Formula; Symmetry; lab value; Functional; Result
PtNi₂Cu₃; R3̄m; -; MACE-MPA-0 (machine-learned potential); "shear modulus (VRH average) 60.38 GPa; E_VRH 161.2 GPa; C11 266.7 GPa; C12 139.8 GPa; C13 93.89 GPa; C33 278.0 GPa"
CuSn₂As₃; Cc; -; GGA-PBEsol; "shear modulus (VRH average) 26.92 GPa; E_VRH 70.67 GPa; Poisson's ratio (Hill) 0.312; polycrystalline P-wave velocity 4.139 km/s; transverse elastic wave velocity in the polycrystal 2.162 km/s; ΘD (elastic) 245.4 K"
La₂Fe₂CSi₂; C2/m; -; PET-OMat-S (machine-learned potential); "shear modulus (VRH average) 57.57 GPa; E_VRH 144.5 GPa; Poisson's ratio (Hill) 0.255; polycrystalline P-wave velocity 5.351 km/s; transverse elastic wave velocity in the polycrystal 3.068 km/s; ΘD (elastic) 389.0 K"
Ru₂Co₂NiAl₅; Amm2; -; MACE-MPA-0 (machine-learned potential); "shear modulus (VRH average) 108.6 GPa; E_VRH 273.4 GPa; Poisson's ratio (Hill) 0.258; polycrystalline P-wave velocity 6.999 km/s; transverse elastic wave velocity in the polycrystal 3.995 km/s; ΘD (elastic) 569.1 K"
Ti₂V₄W₃; P3̄m1; -; MACE-MPA-0 (machine-learned potential); "shear modulus (VRH average) 44.77 GPa; E_VRH 125.1 GPa; C11 264.9 GPa; C12 167.3 GPa; C13 179.6 GPa; C33 235.4 GPa"
MgAl2O4; Cmcm; "MgAl2O4 (Fd-3m): Young's modulus = 272 GPa (294 K, impulse excitation of vibration), Debye temperature = 863 K (298 K, from elastic constants); MgAl2O4 (cubic, Fd-3m): Poisson's ratio = 0.268 (293 K, polycrystal average from single-crystal data); MgAl2O4 (spinel, Fd-3m): shear modulus = 108.5 GPa (298 K), longitudinal speed of sound = 9730 m/s (polycrystal), transverse speed of sound = 5.68 km/s (mean value for mineral)"; r²SCAN; "shear modulus (VRH average) 137.5 GPa; E_VRH 341.7 GPa; Poisson's ratio (Hill) 0.243; polycrystalline P-wave velocity 10.09 km/s; transverse elastic wave velocity in the polycrystal 5.880 km/s; ΘD (elastic) 952.0 K"
Cr12Ir3Rh; Fm-3; -; SevenNet-l3i5 (machine-learned potential); "shear modulus (VRH average) 61.02 GPa; E_VRH 170.1 GPa; largest normal-mode wavenumber at the simulation cell's Brillouin-zone center 282.1 1/cm; E_mix (ref. Cr₃Ir and Cr₃Rh, both Pm3̄n) -2.012 meV per atom; Poisson's ratio (Hill) 0.393; polycrystalline P-wave velocity 5.673 km/s"
ScBiSe₃; R3m; -; rVV10; "shear modulus (VRH average) 20.85 GPa; E_VRH 52.84 GPa; C11 83.34 GPa; C12 26.12 GPa"
AgCuSn; I4/mmm; -; PET-OMAD-S (machine-learned potential); "shear modulus (VRH average) 9.94 GPa; E_VRH 28.74 GPa; C11 116.1 GPa; C12 61.16 GPa; C13 73.26 GPa; C33 154.2 GPa"
In5AsSb4; Imm2; -; PET-OMat-S+D3(BJ) (machine-learned potential); "shear modulus (VRH average) 18.56 GPa; E_VRH 48.68 GPa; Poisson's ratio (Hill) 0.311; empirical Vickers hardness estimate 2.803 GPa; polycrystalline P-wave velocity 3.476 km/s; transverse elastic wave velocity in the polycrystal 1.820 km/s"
Cd2Zn3S4Se; I-4m2; -; Stillinger-Weber (force field); "shear modulus (VRH average) 36.15 GPa; E_VRH 93.31 GPa; C11 129.2 GPa; C12 40.50 GPa; C13 54.00 GPa; C33 113.4 GPa"
FeCo4Pd5; Pmmm; -; EAM (force field); "shear modulus (VRH average) 61.72 GPa; E_VRH 167.0 GPa; largest normal-mode wavenumber at the simulation cell's Brillouin-zone center 256.5 1/cm; Poisson's ratio (Hill) 0.353; polycrystalline P-wave velocity 5.123 km/s; transverse elastic wave velocity in the polycrystal 2.441 km/s"
Zr₄InSiC₂; P6̄m2; -; PET-OMat-S (machine-learned potential); "shear modulus (VRH average) 76.47 GPa; E_VRH 190.1 GPa; C11 222.9 GPa; C12 76.26 GPa; C13 68.65 GPa; C33 235.4 GPa"
Ba₃Be₃As₂PH₃; R3; -; r²SCAN; "shear modulus (VRH average) 43.78 GPa; E_VRH 105.1 GPa; E_mix (ref. BaBePH and BaBeAsH, both P3m1) -0.214 meV per atom; Poisson's ratio (Hill) 0.201; polycrystalline P-wave velocity 4.961 km/s; transverse elastic wave velocity in the polycrystal 3.036 km/s"
IrGeP; Pmn2₁; -; GAM; "shear modulus (VRH average) 111.0 GPa; E_VRH 266.4 GPa; Poisson's ratio (Hill) 0.200; polycrystalline P-wave velocity 5.385 km/s; transverse elastic wave velocity in the polycrystal 3.297 km/s; ΘD (elastic) 429.7 K"
MgIrZn₂; I4/mmm; -; MACE-MPA-0 (machine-learned potential); "shear modulus (VRH average) 50.07 GPa; E_VRH 131.5 GPa; C11 155.3 GPa; C12 109.2 GPa; C13 95.70 GPa; C33 146.2 GPa"